Computed values

## half-Heusler TiPtGe
DFT-HSE06 results
computed band gap: 1.72 eV

## rock-salt BaS
GW (G₀W₀@PBE) results
computed smallest direct gap: 3.707 eV
experimental value: smallest direct gap = 3.94 eV (NaCl type, single crystal, 2 K, direct gap at X point)

## rhombohedral GeTe, +1% biaxial strain parallel to (11$\bar{2}$0)
DFT (LDA) results
energy relative to the unstrained cell: 1.743 meV/atom
mean in-plane stress, positive in tension: 1.010 GPa

## Zn2TeSe [P-4m2]
Stillinger-Weber (force field) results
volume: 25.6 Å³ per atom

## sinoite (Si$_{2}$N$_{2}$O), at 8 GPa
DFT-PBEsol results
computed smallest direct gap: 5.550 eV

## rutile SnO$_{2}$ [P4$_{2}$/mnm], -3% biaxial strain parallel to (001)
AM05+SOC results
volume: 11.8 Å³ per atom
experimental value: unstrained SnO2 (P42/mnm): volume = 11.91 Å³/atom (diffraction)

## NaZnSb [P4/nmm], +1% biaxial strain parallel to (001)
DFT-PBEsol results
lattice constant a: 4.438 Å
lattice constant c: 7.345 Å
density: 4.824 g/cm³
mean distance to the nearest neighbour: 2.905 Å
shortest distance from Zn to its first shell of neighbours: 2.754 Å
longest distance from Zn to its first shell of neighbours: 2.754 Å
experimental value: unstrained NaZnSb (P4/nmm): a = 4.44, c = 7.49 Å (diffraction)

## zinc-blende AlP [F-43m], at 6 GPa
rSCAN results
mean electron mass: 0.31 electron masses

## wurtzite ZnS [P6$_{3}$mc], at 8 GPa
DFT-PBEsol results
volume: 17.7 Å³ per atom
experimental value: ZnS (P63mc) at ambient pressure: volume = 19.81 Å³/atom (diffraction)

## rock-salt SrSe
DFT (LDA) results
bulk modulus: 50 GPa
experimental value: bulk modulus = 43 GPa (NaCl type, mean cation polyhedral modulus, equals crystal's by symmetry)

## Re$_{3}$Os [Pm$\bar{3}$n]
WC results
density of states within about 0.2 eV of the Fermi level: 0.801 states/eV per atom

## ZrMoN [P3m1]
MACE-MPA-0 (machine-learned potential) results
remark: without LO-TO splitting
top optical phonon: 367 cm⁻¹